{"formula": "NiAs-type NbS", "case": "uniaxial strain ε = -1% along [1-100]", "experiment": "unstrained NbS (P63/mmc): volume = 15.42 Å³/atom (diffraction)", "xc": "HISS", "volume [Å³ per atom]": 15.1}
{"formula": "tetragonal Cs2 Na2 Se1 Te1", "sg": "No. 99", "xc": "DFT-PBEsol", "volume [Å³ per atom]": 35.8}
{"formula": "orthorhombic Cd2 Hg2 Se5 Zn1", "sg": "No. 44", "xc": "Stillinger-Weber (force field)", "volume [Å³ per atom]": 26.8}
{"formula": "cubic Sc1 Y1 Zn2", "sg": "No. 225", "xc": "PET-OMat-S (machine-learned potential)", "volume [Å³ per atom]": 21.0}
{"formula": "3R-WS2", "case": "at p = 1.5 GPa", "experiment": "WS2 (R3m) at ambient pressure: volume = 17.74 Å³/atom (diffraction)", "xc": "PET-OMat-S+D3(BJ) (machine-learned potential)", "volume [Å³ per atom]": 17.1}
{"formula": "tetragonal I1 O2 Sb1 Sn1", "sg": "No. 107", "xc": "hybrid DFT (HSE06)", "volume [Å³ per atom]": 20.9}
{"formula": "orthorhombic Si2 Ta1", "sg": "No. 63", "experiment": "Si2 Ta1 (P6422): volume = 14.47 Å³/atom (diffraction)", "xc": "DFT-PBEsol", "volume [Å³ per atom]": 14.7}
{"formula": "tetragonal C5 Cu1 Fe1 N6 O1", "sg": "No. 107", "case": "under biaxial strain of -1.2% in the (001) plane", "xc": "DFT-PBEsol", "volume [Å³ per atom]": 18.8}
{"formula": "orthorhombic N4 Y3 Zr1", "sg": "No. 65", "xc": "WC", "volume [Å³ per atom]": 13.6}
{"formula": "cubic As1 Sb3 Sc4", "sg": "No. 221", "xc": "DFT (LDA)", "volume [Å³ per atom]": 22.6}
{"formula": "triclinic Cd2 Mg3 S2 Se4 Zn1", "sg": "No. 1", "xc": "WC", "volume [Å³ per atom]": 25.0}
{"formula": "rhombohedral C1 Ga1 Ti2", "sg": "No. 166", "xc": "optB86b-vdW", "volume [Å³ per atom]": 13.5}